Computed values

At the PBEsol level, tetragonal BaCoHfO<sub>4</sub> (I4mm) shows an enthalpy of formation of -2.43 eV per atom.

At the r2SCAN level, L12 YTl<sub>3</sub> (remark: doubtful: it includes the strain energy of another functional's geometry) shows an enthalpy of formation of -0.33 eV per atom.

At the PBEsol level, InGaAl2O6 (R3, No. 146) shows a theoretical E<sub>g</sub>^dir of 3.079 eV.

According to WC, monoclinic Al<sub>6</sub>As<sub>5</sub>Sb (Cm) has a hole effective mass m<sub>h</sub>* harmonically averaged over directions of 0.274 m0.

At the HSE06@PBE level, trigonal In<sub>3</sub>GaS<sub>4</sub> (P3m1) shows a theoretical band gap of 1.51 eV.

At the PBE level, SbO (Pm-3m) shows a theoretical band gap of 0.00 eV.

According to PET-OMAD-S (machine-learned potential), trigonal InGa<sub>3</sub>Al<sub>2</sub>N<sub>6</sub> (P3m1) (+0.75% biaxial strain parallel to (0001)) has an average volume per atom of 11.9 Å^3/atom.

At the rev-vdW-DF2 level, an isolated sheet of GeSb<sub>2</sub>S<sub>4</sub> (remark: doubtful) shows a conduction band minimum below the vacuum level of 5.18 eV.

According to PBEsol, monoclinic Pt<sub>3</sub>PdGeSi<sub>3</sub> (Pm) has an enthalpy of formation of -0.65 eV per atom.

At the PBEsol level, orthorhombic Co<sub>4</sub>GeSi (Pmc2<sub>1</sub>) shows an average volume per atom of 10.7 Å^3/atom.

According to PBE, Cd2SeTe (P3m1) has a relative energy vs. the P-3m1 polymorph of -104.6 meV per atom.

Experiment gives unstrained LiGaO2 (Pna21) an electronic permittivity of 2.931 (along b, ellipsometry) and a refractive index of 1.7578 (single crystal, at 660 nm, middle principal value). At the PBEsol level, alpha-LiGaO2 (R-3m) (+2.4% uniaxial strain along [11-20]) shows a softest optical mode frequency at q = 0 (negative if unstable) of 187.2 1/cm, a direction-averaged optical dielectric constant of 3.764 and a mean long-wavelength refractive index of 1.940.